Simulation summary

| formula | space group | system | functional | remark | result | lab value |
|---|---|---|---|---|---|---|
| Mg3Hf2TaN6 | C2/m | neutral Mg vacancy (site 1 of 2), 36-atom cell | DFT-PBEsol | - | DOS within ~0.4 eV of EF 0.099 states/eV per atom | - |
| Pb2CdSe2Te | P-3m1 | neutral Cd-on-Pb antisite, 24-atom cell | DFT-r2SCAN | - | calculated largest spacing between adjacent energy levels near the Fermi level 0.566 eV; calculated E_gap (HOMO-LUMO) 0.566 eV | - |
| η-Cr3Nb3C | - | point defect Ti_Cr (6-fold site), 1 in 12 | DFT-HSE06 | doubtful: the average over energy may be far from the value at the Fermi level itself, and can even change the other way | DOS within ~0.4 eV of EF 0.406 states/eV per atom | - |
| ScSr2SbO6 | - | (010) thin film, about 11 Å thick, with Se for the outermost O | DFT-r2SCAN | - | electron affinity χ 5.21 eV | - |
| Rh2Si | Pnma | (100) surface, 10.7 Å film | mTASK | - | DOS within ~0.2 eV of EF 0.669 states/eV per atom | - |
| Pt2B | - | (010) film, about 8 Å thick, with Au for the outermost Pt | WC | - | calculated band gap 0.00 eV | - |
| MgIrO4 | P21/c | (001) surface, 7.5 Å film | DFT-PBEsol | - | E_surf 1.40 J m⁻² | - |
| LiNbO3-type TiMgO3 | R3c | point defect Sr_Ti, 1 in 8 | rMS-RPBEl | - | total spin moment ms of the cell 1.999 μB; highest spin moment of any atom 0.486 μB | - |
| Cu2Ir8Sr3BaSb6 | Fmm2 | - | PET-OMat-S (machine-learned potential) | - | volume per atom 21.6 A^3/atom | - |
| (010)-oriented HfSr2Te4 surface | Pbam | 13.1 Å film | DFT-PBEsol | - | E_surf 0.50 J m⁻² | - |
| C14 LuMg2 | P63/mmc | - | DFT-PBEsol | - | lowest zone-center optical phonon frequency (negative if imaginary) 49.87 cm⁻¹ | - |
| BaNiSe2O8 | R-3 | neutral O vacancy (3-fold site), 36-atom cell, from the pure elements | r2SCAN+rVV10 | - | ΔEf 1.26 eV | - |
| Heusler NbCo2Al | Fm-3m | Mo substituting for Nb, 1 in 8 | PBEsol+DMFT | - | highest long-lived on-site d-electron moment in the paramagnetic (PM) phase 0.645 μB; largest unscreened (instantaneous) d-shell local moment 1.765 μB | - |
| PbGa2Br6 | R3 | point defect Cu_i (q = 0), 36-atom cell, from the pure elements | r2SCAN+rVV10 | - | ΔEf 2.53 eV | - |
| (010)-oriented TbSeO3Cl surface | Pnma | 7.0 Å film | DFT-HSE06 | - | total magnetic moment per atom 1.00 μ_B/atom | - |
| galena (PbS) | Fm-3m | - | rev-vdW-DF2 | - | volume per atom 26.5 A^3/atom | volume 25.91 Å³/atom (150 K, diffraction) |